AuMn$_{3}$W$_{2}$ in #194 by PBEsol+SOC -> computed band gap 0.00 eV
Al$_{3}$Ga$_{2}$B$_{3}$As$_{8}$ in #187 by r2SCAN+D3(BJ) -> computed band gap 0.00 eV
Rh2Pd3 in R-3m, +1.6% uniaxial strain along [1-100] by TPSS -> computed band gap 0.00 eV
Cd$_{3}$Mg$_{2}$S$_{3}$Se$_{2}$ in #44, uniaxial [001] strain of +1%, laterally clamped by HSE06 -> computed band gap 2.32 eV
NiCo$_{5}$ in #65, [100] axis strained uniaxially by +1.6% by HSEsol -> computed band gap 0.00 eV
ZnAs$_{2}$Te in #160, +1% biaxial strain in (0001), no Poisson relaxation by LDA -> computed band gap 0.55 eV
Zr$_{3}$Se$_{5}$Te in #146 by PBEsol (remark: doubtful: the gap is so narrow that the bands may be crossed or inverted) -> computed band gap 0.12 eV
MoRe$_{4}$Ta$_{2}$ in #12 by PBEsol+DMFT -> computed band gap 0.00 eV
Bi$_{2}$S$_{3}$ in #11 by r2SCAN -> computed band gap 1.50 eV; vs experimental value: Bi2S3 (Pnma): band gap = 1.3 eV (298 K)
Mg4SSe2Te in Aem2 by HSE06 -> computed band gap 2.70 eV
paraelectric TaLiO$_{3}$ by mTASK -> computed band gap 4.44 eV; vs experimental value: TaLiO3 (R3c): band gap = 4.6 eV
PtTiSe$_{2}$Te$_{2}$ in #156 by PBEsol+SOC -> computed band gap 0.00 eV
Sc$_{3}$TeS$_{2}$ in #164, biaxially strained by -1.5% in the (0001) plane by r2SCAN+D3(BJ) -> computed band gap 0.00 eV
AuCd2AlTe4 in I-42m by AM05 -> computed band gap 0.49 eV
Cu$_{3}$AsSe$_{4}$ in #31 by HSE06 -> computed band gap 0.00 eV; vs experimental value: Cu3AsSe4 (I-42m): band gap = 0.88 eV (298 K)
Mo3ReS2Se4Te2 in P3m1, #156 by LDA -> computed band gap 0.00 eV
ZnHg$_{4}$SeTe$_{4}$ in #160, uniaxial [0001] strain of +1%, laterally clamped by HSE06 -> computed band gap 0.00 eV
TaRbP$_{2}$O$_{8}$ in #12, uniaxial [001] strain of +1.5%, laterally clamped by DD-RSH-CAM -> computed band gap 7.35 eV
UNCl in P4/nmm, +2% uniaxial strain along [001] by HSE06 (remark: doubtful) -> computed band gap 0.62 eV
CdLuCsSe$_{3}$ in #63 by optB88-vdW -> computed band gap 2.01 eV
In$_{2}$SSe$_{2}$ in #71 by TASK -> computed band gap 0.61 eV
Br$_{3}$F in #36 by r2SCAN+D3(BJ) -> computed band gap 1.63 eV
Ge2SSe in Pmn21 by LDA (remark: doubtful: it relaxed to a cell whose proportions differ from the given one's by over 8%) -> computed band gap 0.43 eV; vs experimental value: Ge2SSe (alloy, Pnma): band gap = 1.28 eV (optical absorption)
Mo$_{2}$W$_{3}$Ta$_{2}$ in #166 by SCAN+rVV10 -> computed band gap 0.00 eV